formula & space group & system & method & remark & result & experiment \\
\hline
hexagonal uranium copper antimonide UCuSb & P6₃/mmc & - & HSE06 & - & spin polarisation near the Fermi level 1.25 %; largest spin moment on one atom 2.395 μB & - \\
tetragonal Ti-W-Co compound Ti₅WCo₄ & P4/mmm & - & vdW-DF3-opt1 & - & density of states within about 0.2 eV of the Fermi level 1.039 states/eV per atom & - \\
hexagonal samarium cobalt boride SmCo₃B₂ & P6/mmm & - & r2SCAN & - & density of states within about 0.2 eV of the Fermi level 0.716 states/eV per atom; spin polarisation near the Fermi level 69.64 %; largest spin moment on one atom 5.177 μB & - \\
rhombohedral InSbSeTe₂ & R3m & - & r²SCAN+D3(BJ) & - & volume 30 Å³ per atom & - \\
orthorhombic Ga₃In₃PSb₅ & Pmm2 & -2.4% (001) biaxial strain & LDA & - & density of states within about 0.4 eV of the Fermi level 0.392 states/eV per atom & - \\
bcc antimony & - & pressure: 4 GPa & r2SCAN & - & lattice constant a 3.706 Å; density 7.944 g/cm³; mean distance to the nearest neighbour 3.210 Å; shortest distance from Sb to its first shell of neighbours 3.210 Å; longest distance from Sb to its first shell of neighbours 3.210 Å; change in volume -5.225 % & Sb (rhombic) at ambient pressure: density = 6.62 g/cm³ \\
orthorhombic Al₃Ga₃N₅P & Pmm2 & under uniaxial strain of -0.5% in the [010] direction & PET-OMat-S (machine-learned potential) & - & volume 12 Å³ per atom & - \\
orthorhombic iron nickel boride FeNi₇B₄ & Cmm2 & shear strain of +1.5% between the [001] and [010] directions & AM05 & - & calculated band gap 0.0 eV & - \\
monoclinic Ba-Au-In compound Ba₃Au₄In₂ & C2/m & under uniaxial strain of -1.6% in the [010] direction & r2SCAN & - & volume 30 Å³ per atom & - \\
CaAgAuSiTe3Se & P1 & - & LDA & doubtful: it includes the strain energy of another functional's geometry & energy of formation -0.4 eV per atom & - \\
rhombohedral Ir-Sn compound IrSn & R3̄m & - & r2SCAN & - & volume 18 Å³ per atom & IrSn (P63/mmc): volume = 19.05 Å³/atom (diffraction) \\
hexagonal Ta-Rh-Fe-Al compound Ta₃RhFe₂Al₃ & P6̄2m & using the Hf₃RhFe₂Al₃ cell parameters & MACE-MPA-0 (machine-learned potential) & - & elastic constant C11 179.2 GPa; elastic constant C12 84.53 GPa; elastic constant C13 121.3 GPa; elastic constant C33 111.3 GPa; elastic constant C44 86.03 GPa & - \\
BaSi4O9 & C2 & - & r²SCAN+rVV10 & - & mean electron mass 0.70 electron masses & - \\
hexagonal Hf-Rh-Pd-Al compound Hf₃Rh₂PdAl₃ & P6̄2m & - & HSE06 & - & density of states within about 0.2 eV of the Fermi level 0.327 states/eV per atom & - \\
monoclinic nickel tungstate (NiWO₄) & P2/c & +1% (010) biaxial strain & r2SCAN & - & volume 11 Å³ per atom & unstrained NiWO4 (P2/c): volume = 10.65 Å³/atom (diffraction) \\
tetragonal Ni₂Co₂GeSi & P4/mmm & using the Ni₂Pd₂GeSi cell parameters & r2SCAN & - & density of states within about 0.4 eV of the Fermi level 0.765 states/eV per atom; spin polarisation near the Fermi level -39.80 %; largest spin moment on one atom 0.735 μB & - \\
trigonal Sn₂Pb₄Se₅Te & P3m1 & - & HSE06 & - & calculated smallest direct gap 0.338 eV & - \\
Zr4FeCo & I422 & - & PBEsol & - & energy of formation -0.2 eV per atom & - \\
tetragonal CsHBr₂ & I4/mcm & - & MACE-MPA-0 (machine-learned potential) & - & volume 36 Å³ per atom & - \\
tetragonal MnRbCsCl₄Br₂ & I4̄m2 & - & revTPSS & doubtful: it includes the strain energy of another functional's geometry & energy of formation -1.4 eV per atom & - \\
trigonal Ti₃SeTe₅ & P3m1 & using the Zr₃SeTe₅ cell parameters & LDA & - & density of states within about 0.2 eV of the Fermi level 0.597 states/eV per atom & - \\
ZnAl2SnO6 & R3 & - & MACE-MPA-0 (machine-learned potential) & - & lowest optical phonon at the zone centre (negative if imaginary) 135.5 cm⁻¹ & - \\
rhombohedral rubidium bismuth chloride RbBiCl₆ & R3̄m & - & PET-OMat-S (machine-learned potential) & - & lowest optical phonon at the zone centre (negative if imaginary) -43.77 cm⁻¹ & - \\
MoSi2-type AlCr₂ & - & pressure: 4 GPa & r2SCAN & - & change in volume -1.914 % & - \\
rhombohedral tungsten disulfide (WS₂) & R3̄m & - & r²SCAN+SOC & doubtful: it includes the strain energy of another functional's geometry & energy of formation -0.6 eV per atom & WS2 (hexagonal, P63/mmc): formation enthalpy = -259.4 kJ/mol (298 K) \\
tetragonal Hf-Zn-Bi compound HfZnBi & I4/mmm & shear strain of +1.5% between the [110] and [001] directions & vdW-DF & - & calculated band gap 0.0 eV & - \\
MoWSi4 & P4/nmm & -1% biaxial strain in the (001) plane & r2SCAN & - & density of states within about 0.4 eV of the Fermi level 0.088 states/eV per atom; energy relative to the unstrained cell 4.570 meV/atom; mean in-plane stress, positive in tension -5.443 GPa & - \\
triclinic Ga₂Zn₃CdAg₂S₈ & P1 & under uniaxial strain of +3% in the [010] direction & PBEsol & - & calculated smallest direct gap 1.363 eV & - \\
ScMnPb & P4/nmm & - & PBEsol & - & lowest optical phonon at the zone centre (negative if imaginary) 56.32 cm⁻¹ & - \\
tetragonal thallium cobalt tin telluride Tl₂CoSnTe₄ & I4̄2m & - & PBEsol & - & net moment 0.0 μB per atom & - \\
trigonal titanium tantalum cadmium carbide Ti₃TaCd₂C₂ & P3m1 & using the Ti₃TaIn₂C₂ cell parameters & HISS+SOC & - & calculated band gap 0.0 eV & - \\
Hf2Si & Pnma & - & SevenNet-0 (machine-learned potential) & - & energy of formation -0.7 eV per atom & Hf2Si (I4/mcm): formation enthalpy = -190 kJ/mol (298 K) \\